Calculated properties

Crystal, Symmetry, System, experiment, Functional, Remark, Result
V₂S₃Te, "Imm2, no. 44", -, -, PBE+D3(BJ), -, net magnetic moment 0.10 μB/atom
Cd₃Zn₃Se₂Te₄, "P3m1, no. 156", uniaxial strain ∥ [1-100]: +1%, -, SevenNet-0 (machine-learned potential), -, volume 30.8 Å³/atom
WSSe, -, "sheet, biaxial strain ε_∥ = +0.5%", -, PBEsol, -, mean distance to the nearest neighbour 2.441 Å; height between the outermost atoms 3.371 Å; shortest distance from W to its first shell of neighbours 2.397 Å; longest distance from W to its first shell of neighbours 2.531 Å
BaBPF10, P-62m, +1.5% biaxial strain in the (0001) plane, -, PBE, -, strain normal to the (0001) plane -1.813 %
La₃Ru₄Fe₄B₆, "Fmm2, no. 42", -, -, PBEsol, -, net magnetic moment 0.16 μB/atom
CsInSeTe, "Pmm2, no. 25", -, -, PBE, -, formation energy -0.68 eV/atom
NaKClI, R3m, at 2 GPa, -, PBE, without LO-TO splitting, highest zone-center phonon frequency 179 cm-1
lanthanum oxyiodide (LaOI), "P4/nmm, no. 129", -, "optical gap 4.82 eV (powder, diffuse reflectance edge)", HSE06@PBE, -, calculated band gap 5.13 eV